Task: estimate the HSE06 result for monoclinic Y2Si2O7 (space group P21/m).
Answer: computed minimum direct band gap 7.18 eV

Q: What does r²SCAN give for trigonal Mg3Sb2 (space group P-3m1) (temperature: 300)?
A: The highest principal lattice thermal conductivity (LTC) at 300 K from an r2SCAN phonon BTE calculation is 1.40 W/m-K, the average lattice thermal conductivity κL at 300 K without isotope scattering (Boltzmann transport equation, r2SCAN) is 1.38 W/m-K, the τ_4ph⁻¹/τ_tot⁻¹ for heat-carrying modes (r2SCAN-BTE, T = 300 K) is 16.6 %, the MFP below which phonons contribute 50% of κ_lat at 300 K (r²SCAN, BTE) is 6.4 nm, the a-axis lattice thermal conductivity at 300 K (r2SCAN, phonon BTE) is 1.34 W/m-K and the lattice thermal conductivity along the b axis at 300 K (BTE, r2SCAN) is 1.34 W/m-K.
In experiments on it, the thermal conductivity is 1.55 W/(m K) (single crystal, in the basal plane, steady state below 300 K).

Q: What does Boltzmann equation in r2SCAN give for tetragonal Cs2PbGe (space group I-4c2) (temperature: 300)?
A: The average phonon broadening relative to mode frequency at 300 K from the BTE with the r2SCAN functional is 8.83 %.

Q: What does r²SCAN give for ZnGa2SnN4 (space group I-4) (temperature: 300)?
A: The r2SCAN BTE lattice thermal conductivity along c at 300 K is 63.94 W/m-K.

Task: estimate the HSE06 result for monoclinic FeB2P3O12 (space group C2) (temperature: 300).
Answer: τ_4ph⁻¹/τ_tot⁻¹ for heat-carrying phonons at T = 300 K (HSE06, Boltzmann equation) 25.4 % and phonon mean free path at which the normalized cumulative κL reaches 0.5 (BTE with HSE06, T = 300 K) 24.3 nm

Task: estimate the r2SCAN, from the optical spectrum result for trigonal Li3CaSi8 (space group P-3m1).
Answer: intraband plasma frequency 3.74 eV

Q: What does r2SCAN+U give for monoclinic PbCuGe2O6 (space group P21/c)?
A: The magnetic moment per atom is 0.00 μ_B/atom.

Q: What does isotropic Eliashberg theory in r2SCAN give for rhombohedral Zr2BSe (space group R-3m) (spin-orbit: if heavy)?
A: The Tc (iso. Eliashberg, r2SCAN, incl. any SOC correction) is 0.2 K.